Q: What does r2SCAN give for Nb₅Si₃B (P6₃/mcm, no. 193)?
A: The shear modulus is 136 GPa and the Young's modulus is 336 GPa.

Q: What does r2SCAN give for Sc₂Mg₂Ti (I4/mmm, no. 139)?
A: The shear modulus is 33 GPa and the Young's modulus is 81 GPa.

Q: What does r2SCAN give for Sr₂Sn (Pnma, no. 62)?
A: The shear modulus is 16 GPa and the Young's modulus is 40 GPa.

Q: What does r2SCAN+rVV10 give for brannerite-type MgV₂O₆?
A: The shear modulus is 53 GPa and the Young's modulus is 133 GPa.

Task: estimate the r2SCAN+rVV10 result for HfZrN₂ (R3̄m, no. 166).
Answer: shear modulus 165 GPa and Young's modulus 412 GPa

Task: estimate the r2SCAN result for ScRuGa₂ (P2₁/m, no. 11).
Answer: shear modulus 54 GPa and Young's modulus 141 GPa

Task: estimate the r2SCAN result for YMnSn₂ (C2/m, no. 12).
Answer: shear modulus 14 GPa and Young's modulus 40 GPa

Task: estimate the r2SCAN+D4 result for BiZr₄Te₃ (P6̄m2, no. 187).
Answer: shear modulus 63 GPa and Young's modulus 155 GPa

Q: What does r2SCAN+rVV10 give for La4Bi3Te (R-3m)?
A: The shear modulus is 31 GPa and the Young's modulus is 78 GPa.

Q: What does r2SCAN give for CuAl2-type Ta2Ni (I4/mcm)?
A: The shear modulus is 99 GPa and the Young's modulus is 261 GPa.

Task: estimate the r2SCAN+U result for BaMn₈O₁₆ (P2/c, no. 13).
Answer: shear modulus 53 GPa and Young's modulus 140 GPa

Task: estimate the LDA result for Hf₄N₅ (I4/m, no. 87).
Answer: shear modulus 159 GPa and Young's modulus 391 GPa

Q: What does r2SCAN+rVV10 give for HfTi₃ (P6₃/mmc, no. 194)?
A: The shear modulus is 54 GPa and the Young's modulus is 140 GPa.

Q: What does r2SCAN+rVV10 give for Na₃AlAs₂ (Ibam, no. 72)?
A: The shear modulus is 15 GPa and the Young's modulus is 38 GPa.

Q: What does r2SCAN+rVV10 give for rock-salt YS (Fm-3m)?
A: The shear modulus is 50 GPa and the Young's modulus is 129 GPa.
Measurements on YS (Fm-3m) find a shear modulus of 48.9 GPa (from the elastic constants, on a single crystal) and a Young's modulus of 125.5 GPa (single crystal, isotropic average of ultrasonic single-crystal elastic constants).

Q: What does r2SCAN give for BaNb₂O₆ (Pbam, no. 55)?
A: The shear modulus is 55 GPa and the Young's modulus is 144 GPa.